Na2Se2O7 (P-1); DD-r2SCANH with spin-orbit coupling; theoretical band gap 7.73 eV
hexagonal BaAl2O4 (P63); HSE06; theoretical band gap 5.85 eV [observed: optical gap = 6.5 eV (roughly, at 10 K, by ultraviolet excitation spectroscopy, on a powder)]
K3LiIrO4 (C2/c); HSE06; theoretical band gap 2.56 eV
ScInSe3 (Cmc21); HSE06+D3; theoretical band gap 1.93 eV